Calculated properties

| Formula | Space group | Case | Method | Remark | Result | measured |
|---|---|---|---|---|---|---|
| ZrHf3O8 | I-42m | - | SevenNet-0 (machine-learned potential) | - | volume per atom 11.4 Å³/atom | - |
| Sn2SiGeO8 | Immm | - | GGA-PBEsol | doubtful: it includes the strain energy of another functional's geometry | enthalpy of mixing ΔH_mix from the Cmmm end members SnGeO4 and SnSiO4 2.763 meV per atom | - |
| (11-20)-oriented Al2GaP3 surface | P3m1 | 5.8 Å thick | GGA-PBEsol | - | surface energy per unit area 1.01 J/m² | - |
| PbTaSe2 | P-6m2 | - | PET-OMat-S (machine-learned potential) | - | volume per atom 24.9 Å³/atom | volume 23.96 Å³/atom (diffraction) |
| Cd3Br4Cl2 | P-1 | - | r²SCAN+D4 | - | effective mass of electrons 0.32 m0 | - |
| (110)-oriented quaternary Heusler CoFeRuSi surface | - | 6.0 Å thick | DFT-LDA | - | vacuum work function 5.08 eV | - |
| LiMg2Sn | Cm | (010) surface, 5.0 Å film | DFT-LDA | - | surface energy per unit area 0.67 J/m² | - |
| rhombohedral bismuth selenide | R-3m | - | PBE0@PBE | - | computed bandgap energy 0.94 eV | band gap 0.28 eV (tetradymite type) |
| (110)-oriented NiPdMn2 surface | P4/mmm | 6.1 Å thick | vdW-DF-C09 | - | near-Fermi-level density of states (DOS, window half-width ≈ 0.2 eV) 0.628 states/eV per atom; electron spin polarization in an energy window around E_F -23.58 %; largest on-site spin moment 3.958 μB | - |
| cattierite (cobalt disulfide) | - | - | GGA-PBEsol | - | near-Fermi-level density of states (DOS, window half-width ≈ 0.4 eV) 0.569 states/eV per atom; electron spin polarization in an energy window around E_F 24.89 %; largest on-site spin moment 0.721 μB | ordered moment 0.85 μB (for Co, neutron diffraction) |
| titanium tribromide | - | freestanding sheet | GGA-PBE | - | largest on-site spin moment 0.871 μB | - |
| (110)-oriented Tc2NbTa surface | Fm-3m | 9.0 Å thick | GGA-PBE | - | mean NN distance 2.676 Å; slab thickness d between the centres of the outermost atoms 6.702 Å; smallest interatomic separation 2.628 Å | - |
| InY2Na3S6 | C2/m | - | GGA-PBEsol | - | theoretical density 3.534 g/cm3; mean NN distance 2.720 Å; lattice constant a 6.732 Å; cell parameter along the b axis 11.66 Å; lattice parameter c 6.998 Å; conventional unit-cell parameter β 108.7 degrees | - |
| NiCo3Pd2O6 | C2/m | - | optB86b-vdW | - | computed bandgap energy 0.00 eV | - |
| Zr2TiN3 | P-3m1 | (10-10) surface, 5.5 Å film | GGA-PBE | - | near-Fermi-level density of states (DOS, window half-width ≈ 0.2 eV) 0.565 states/eV per atom | - |
| (100)-oriented BiSbSe3 surface | Pnma | 5.8 Å thick | PW91 | - | valence band maximum below the vacuum level 5.45 eV | - |